DFT results

In8AlGaAs10 (space group Cm), -1% strain applied along the [010] axis by r²SCAN -> cell volume per atom 27.1 Å^3/atom
In4Sb3Se (space group Cmmm) by r²SCAN -> cell volume per atom 27.4 Å^3/atom
Fe10InSn (space group C2/m) by GGA-PBEsol -> cell volume per atom 12.3 Å^3/atom
Ge6SSe3Te2 (space group P3m1) by r²SCAN -> cell volume per atom 24.6 Å^3/atom
Th3P4-type La3Te4, +1% strain applied along the [110] axis by GGA-PBEsol -> cell volume per atom 31.0 Å^3/atom; vs expt.: unstrained La3Te4 (I-43d): volume 31.79 Å³/atom (diffraction)
Al4InGaP4As2 (space group Cm), +1.5% uniaxial strain along [001] by r²SCAN -> cell volume per atom 22.2 Å^3/atom
Cu2AgIn4 (space group R-3m) by DFT-LDA -> cell volume per atom 19.7 Å^3/atom
Ba2TlPCl2 (space group P-6m2) by GGA-PBEsol -> cell volume per atom 33.5 Å^3/atom
Sr2ZnF6 (space group I4/mmm) by r²SCAN -> cell volume per atom 13.7 Å^3/atom
SrAu5 (space group P6/mmm) by GGA-PBEsol -> cell volume per atom 20.7 Å^3/atom; vs expt.: volume 21.10 Å³/atom (diffraction)
Co2PtAl4 (space group Imm2) by EAM (force field) (remark: doubtful: it relaxed to a cell whose proportions differ from the given one's by over 8%) -> cell volume per atom 14.4 Å^3/atom
Nb2Mo2CN2 (space group Imm2) by GGA-PBEsol -> cell volume per atom 11.3 Å^3/atom
Y2Pd12BiSb (space group I4/mmm) by r²SCAN -> cell volume per atom 17.0 Å^3/atom
C2H6Hg2O6S2 (space group C2/c), at 3 GPa by MACE-MPA-0+D3(BJ) (machine-learned potential) -> cell volume per atom 11.8 Å^3/atom
IrBiTe (space group Pmn2_1) by MACE-MPA-0 (machine-learned potential) -> cell volume per atom 25.2 Å^3/atom
CuGeSiP3 (space group Cm) by GGA-PBEsol -> cell volume per atom 18.4 Å^3/atom